At the DFT (PBEsol) level, rhombohedral CuGeSbSe in R3m shows a formation energy of -0.07 eV per atom. At the mTASK level, monoclinic Sb$_{2}$AsTe in C2/m shows a calculated band gap of 0.00 eV. At the DFT-LDA level, tetragonal Sc$_{2}$CoGa in P4/mmm shows a formation energy of -0.56 eV per atom. At the hybrid DFT (HSE06) level, Ti3Pt in Cmcm (remark: doubtful: it relaxed to a cell whose proportions differ from the given one's by over 8%) shows a formation energy of -0.52 eV per atom. According to DFT (r2SCAN), cubic MgBe$_{3}$Se$_{4}$ in P-43m has a hole mass (harmonic mean over directions) of 0.457 m_e. According to PET-OMAD-S (machine-learned potential), tetragonal CdPb$_{4}$S$_{5}$ in I4/mmm (uniaxial [100] strain of +2%, laterally clamped) has an energy relative to the unstrained cell of 2.449 meV/atom and a uniaxial stress, positive in tension of 1.577 GPa. At the DFT (r2SCAN) level, Hf2Pt3Cu3 in Pmmm (at 1.5 GPa) shows a density of states within about 0.2 eV of the Fermi level of 0.648 states/eV per atom. At the DFT (PBEsol) level, tetragonal LiSc$_{2}$CSn in P4/mmm shows a density of states within about 0.2 eV of the Fermi level of 0.402 states/eV per atom. According to GW (G0W0@r2SCAN), rhombohedral Sr$_{3}$NiPtO$_{6}$ in R-3c has a calculated band gap of 4.23 eV. At the hybrid DFT (HSE06) level, GaAl4N5 in I-4 (+2% uniaxial strain along [110]) shows a calculated smallest direct gap of 4.848 eV. According to rVV10, monoclinic C$_{26}$H$_{12}$Br$_{4}$GaS$_{14}$ in P2$_{1}$/m (+1.6% isotropic strain within the (001) plane) has a density of states within about 0.4 eV of the Fermi level of 0.060 states/eV per atom, an energy relative to the unstrained cell of 0.500 meV/atom and a mean in-plane stress, positive in tension of 0.266 GPa. At the r2SCANh level, monoclinic CdGeI$_{4}$ in C2/m (under an applied pressure of 6 GPa) shows a calculated smallest direct gap of 2.579 eV. At the DFT (PBEsol) level, trigonal SrMn$_{2}$F$_{6}$ in P-31m shows a longitudinal speed of sound in a polycrystal of 5.006 km/s, a transverse speed of sound in a polycrystal of 2.390 km/s and an elastic Debye temperature of 324.0 K. At the GLLB-SC level, CSe2 in P42/mnm (at 1.5 GPa) (remark: doubtful) shows a mean electron effective mass of 0.79 electron masses. At the hybrid DFT (HSE06) level, tetragonal CdPb$_{4}$Te$_{5}$ in I4/mmm (remark: doubtful) shows a hole mass (harmonic mean over directions) of 0.161 m_e. At the DFT (PBEsol) level, orthorhombic LaAuS$_{2}$ in Pnnm (remark: doubtful) shows a hole mass (harmonic mean over directions) of 0.715 m_e. At the DFT (PBEsol) level, hexagonal Ti$_{6}$Al$_{2}$P in P-62m shows a density of states within about 0.2 eV of the Fermi level of 0.838 states/eV per atom. According to PET-OMat-S (machine-learned potential), Nb3Fe8Zn in P3m1 (remark: not the ground state) has a bulk modulus of 140 GPa. At the DFT (r2SCAN) level, tetragonal LaAgTiO$_{4}$ in P4/nmm (under an applied pressure of 12 GPa) shows a volume of 12.3 Å³ per atom. In the lab, LaAgTiO4 (P4/nmm) at ambient pressure shows a volume of 13.31 Å³/atom (diffraction). According to revTPSS, hexagonal ZrAgGa in P6$_{3}$/mmc has a calculated band gap of 0.00 eV. According to PET-OMat-S (machine-learned potential), monoclinic Ti$_{4}$MoSe$_{8}$ in C2/m (remark: without LO-TO splitting) has a highest zone-center phonon frequency of 307 cm⁻¹. According to TASK, trigonal CrMo$_{2}$O$_{8}$ in P-3m1 has a density of states within about 0.4 eV of the Fermi level of 0.306 states/eV per atom, a spin polarisation near the Fermi level of 99.96 % and a largest spin moment on one atom of 2.232 μB. According to AM05, monoclinic Au$_{7}$Cu$_{2}$ in C2/m has a density of states within about 0.2 eV of the Fermi level of 0.304 states/eV per atom. At the DFT (PBEsol) level, orthorhombic Li$_{3}$ClI$_{2}$ in Imm2 shows a formation energy of -1.53 eV per atom.